Computed values

Crystal; Space group; Method; Volume [Å³/atom]; expt.
AlB2-type tantalum diboride; No. 191; revPBE+D3; 9; volume = 8.81 Å³/atom (diffraction)
TbN; Fm-3m; revPBE+D3; 15; volume = 15.01 Å³/atom (diffraction)